{"formula": "Sr2SiGeN4", "sg": "I-4", "xc": "r2SCAN+D3(BJ)", "volume per atom [A^3/atom]": 13.5}
{"formula": "B2 AlRu", "sg": "Pm-3m", "observed": "bulk modulus = 208 GPa (polycrystal, experimental column of Table 8)", "xc": "LDA", "B0 [GPa]": 232}
{"formula": "CdPtSn2O6", "sg": "Cmmm", "case": "-0.75% strain applied along the [001] axis", "xc": "r2SCAN", "volume per atom [A^3/atom]": 12.5}
{"formula": "Ag2CoSiO4", "sg": "I-42m", "xc": "PBEsol", "volume per atom [A^3/atom]": 12.6}